Computed values

## monoclinic MgV2O6 [No. 12]
HSE06 hybrid DFT results
calculated smallest direct gap: 4.466 eV

## Ru3As2 [P-3m1]
DFT-LDA results
energy of formation: -0.1 eV/atom

## Ba2HfZrO6 [Fm-3m], -3% biaxial strain in the (001) plane
BEEF-vdW results
lowest optical phonon at the zone centre (negative if imaginary): -104.2 cm⁻¹

## Cu3Au-type HfPt3, biaxially strained by -0.75% in the (001) plane
SG4 results
lowest optical phonon at the zone centre (negative if imaginary): 119.2 cm⁻¹

## LiCuHgSnS4 [I-4]
MACE-MPA-0 (machine-learned potential) results
energy of formation: -0.5 eV/atom

## monoclinic Li2Sc2Se3Te [No. 5]
PET-MAD-S 1.6 (machine-learned potential) results
volume: 28 Å³/atom

## rhombohedral ZrRuSi2 [No. 166], using the ZrCoSi2 cell parameters
SG4 results
resistivity times mean free path, ρλ (in the basal plane): 11.27 10⁻¹⁶ Ω m²
resistivity times mean free path, ρλ (along c): 19.49 10⁻¹⁶ Ω m²

## tetragonal Mg6LaZr [No. 123]
r²SCAN-L results
energy of formation: 0.0 eV/atom

## orthorhombic NaBeN [No. 64]
DFT (PBEsol) results
remark: doubtful
static permittivity: 9

## tetragonal WOCl4 [No. 79]
HSE06 hybrid DFT results
calculated smallest direct gap: 2.638 eV

## tetragonal BaYIn2 [No. 123]
vdW-DF-cx results
density of states within about 0.2 eV of the Fermi level: 0.698 states/eV per atom
mean Fermi velocity: 4.299 10⁵ m/s

## rhombohedral Cs2SeN2 [No. 166]
BEEF-vdW results
energy of formation: -0.7 eV/atom

## tetragonal LiZnP [No. 129]
r2SCAN meta-GGA results
volume: 16 Å³/atom
measured: LiZnP (F-43m): volume 16.08 Å³/atom (diffraction)

## hexagonal TaNb2N3 [No. 186]
SCAN results
calculated band gap: 0.0 eV

## 2H-ScCuO2 [P63/mmc]
DFT-LDA results
volume: 12 Å³/atom
measured: volume 12.74 Å³/atom (290 K, diffraction)

## orthorhombic TiGaSi [No. 63], biaxially strained by -2.4% in the (001) plane
DFT (PBEsol) results
remark: without LO-TO splitting
top optical phonon: 409 cm-1

## NbW3 [Pm-3n]
HISS results
volume: 16 Å³/atom

## rhombohedral Ba2MgPd [No. 160]
r2SCAN meta-GGA results
lattice constant a: 4.685 Å
lattice constant c: 26.05 Å
density: 4.080 g/cm³
mean distance to the nearest neighbour: 3.114 Å

## orthorhombic ordered Mg0.75Cd0.25O [No. 44]
r2SCAN meta-GGA results
hole mass (harmonic mean over directions): 2.022 m_e

## triclinic ordered SrAs0.25P2.75 [No. 1], using the Ba4AsP11 cell parameters
HSE06 hybrid DFT results
calculated band gap: 2.0 eV

## rhombohedral HfNbSiN [No. 160]
HSE12 results
volume: 14 Å³/atom

## rhombohedral Zn2TiPbO6 [No. 146]
SevenNet-l3i5+D3(BJ) (machine-learned potential) results
elastic constant C44: 49.94 GPa
Poisson's ratio (Hill average): 0.344
longitudinal speed of sound in a polycrystal: 5.836 km/s
transverse speed of sound in a polycrystal: 2.845 km/s
elastic Debye temperature: 422.7 K

## hexagonal Ti2Sn [No. 194], biaxially strained by +3% in the (0001) plane
PET-OMat-S (machine-learned potential) results
volume: 19 Å³/atom
measured: unstrained Ti2Sn (P63/mmc): volume 17.81 Å³/atom (diffraction)

## MgAuPd2 [P4/mmm]
DFT (PBEsol) results
bulk modulus: 148 GPa

## orthorhombic YRuIr [No. 74]
HSE06 hybrid DFT results
bulk modulus: 199 GPa

## tetragonal Sr2MnO2F2 [No. 139]
MS-B86bl results
remark: not the ground state
net moment: 0.4 μB/atom

## tetragonal BeCu2SiS4 [No. 121], (100) plane strained biaxially by +3%, remaining dimensions unchanged
EV93 results
calculated smallest direct gap: 1.693 eV

## tetragonal ordered Hf0.5Zr0.5Zn [No. 99]
LAK results
density of states within about 0.2 eV of the Fermi level: 0.616 states/eV per atom
mean Fermi velocity: 3.661 10⁵ m/s

## orthorhombic SrMgInAl2 [No. 44]
MS0 results
density of states within about 0.2 eV of the Fermi level: 0.244 states/eV per atom

## orthorhombic ordered Ta0.25Nb0.75Mo [No. 47], -0.8% uniaxial strain parallel to [010]
DFT (PBEsol) results
density of states within about 0.2 eV of the Fermi level: 0.592 states/eV per atom
energy relative to the unstrained cell: 0.892 meV/atom
uniaxial stress, positive in tension: -2.071 GPa

## α-SnO [P4/nmm]
r²SCAN+rVV10 results
density of states within about 0.4 eV of the Fermi level: 0.042 states/eV per atom

## rhombohedral Ba2SrRuSe6 [No. 148]
AM05 results
remark: doubtful: it includes the strain energy of another functional's geometry
energy of formation: -1.0 eV/atom